L10 MnPt; SCAN; Mn spin magnetic moment m_s 3.98 μB; vs lab value: ordered moment 4.3 μB (for Mn, atomically ordered)
Mn2SiO4 in Pnma; PBE+D3 (remark: D3 may have made this false); Mn spin magnetic moment m_s 4.11 μB; vs lab value: ordered moment 5 μB (orthorhombic, for Mn, 4.2 K)
h-LuMnO3 in P6_3cm; SCAN; Mn spin magnetic moment m_s 3.13 μB; vs lab value: ordered moment 3.7 μB (hexagonal, for Mn, 4.2 K)
Heusler Mn2VAl; vdW-DF3-opt2; Mn spin magnetic moment m_s 1.31 μB; V spin magnetic moment m_s 0.65 μB; vs lab value: ordered moment 1.5 μB (for Mn, give or take 0.3, by neutron diffraction), ordered moment 0.9 μB (for V, by neutron diffraction)
BaMnO3 in P6_3mc; revPBE+D3; Mn spin magnetic moment m_s 2.22 μB; vs lab value: BaMnO3 (hexagonal, P63/mmc): ordered moment 3 μB (for Mn, 1.8 K)
cubic elpasolite Cs2KMnF6; rVV10; Mn spin magnetic moment m_s 3.15 μB
MnWO4 in P2/c; vdW-DF-cx; Mn spin magnetic moment m_s 3.88 μB; vs lab value: ordered moment 4.6 μB (for Mn, at a low temperature, by neutron powder diffraction, on a polycrystal)
Na2MnGe2Se6 in I4/mcm; optB88-vdW; Mn spin magnetic moment m_s 4.11 μB
FeB-type MnB in Pnma; r2SCAN+D3; Mn spin magnetic moment m_s 2.13 μB
MnAl2O4 spinel in Fd-3m; HSE06+D3 (remark: D3 may have made this false); Mn spin magnetic moment m_s 3.98 μB; vs lab value: ordered moment 3.7 μB (spinel, for Mn, neutron diffraction)
pyrite-type MnTe2; r2SCAN+rVV10; Mn spin magnetic moment m_s 4.36 μB; vs lab value: ordered moment 5 μB (pyrite, for Mn)
Heusler-type Mn3Si; HSEsol; Mn spin magnetic moment m_s 4.08 μB; vs lab value: ordered moment 0.19 μB (single crystal, for Mn, single-crystal neutron diffraction)
ilmenite-type MnTiO3; r2SCAN+rVV10; Mn spin magnetic moment m_s 4.03 μB; vs lab value: ordered moment 4.55 μB (I, for Mn, neutron diffraction)
FeSi-type MnSi; BLYP; Mn spin magnetic moment m_s 1.01 μB; vs lab value: ordered moment 0.4 μB (B20, for Mn, approximate, helical ordered state)
MnGeO3 in Pbca; SCAN; Mn spin magnetic moment m_s 4.14 μB; vs lab value: ordered moment 4.04 μB (orthopyroxene (enstatite type), for Mn, 4.2 K, second Mn sublattice, neutron diffraction)
marokite (CaMn2O4); HSEsol; Mn spin magnetic moment m_s 3.23 μB; vs lab value: ordered moment 3.6 μB (orthorhombic, for Mn, 4.2 K)
Pb2MnO4 in P-42_1c; PBE; Mn spin magnetic moment m_s 2.36 μB
La4Cu6MnS10 in P-1; RPBE; Mn spin magnetic moment m_s 4.24 μB
K2Mn(SO4)2·2H2O in P-1; rev-vdW-DF2; Mn spin magnetic moment m_s 4.17 μB
MnPS3 in C2/m; BEEF-vdW; Mn spin magnetic moment m_s 4.31 μB; vs lab value: ordered moment 4.43 μB (for Mn, by neutron diffraction)
BaMn2Sb2 in I4/mmm; vdW-DF-cx; Mn spin magnetic moment m_s 3.60 μB; vs lab value: ordered moment 3.83 μB (for Mn, at 6 K, by neutron diffraction, on a single crystal)
Mn15Si26 in I-42d; PBE; Mn spin magnetic moment m_s 0.11 μB
Mn3Ta2O8 in I4_1/a; PBE+U; Mn spin magnetic moment m_s 4.30 μB
BaMn2P2 in I4/mmm; HSE06+D3; Mn spin magnetic moment m_s 4.02 μB; vs lab value: ordered moment 4.2 μB (ThCr2Si2-type tetragonal, powder, for Mn, neutron diffraction)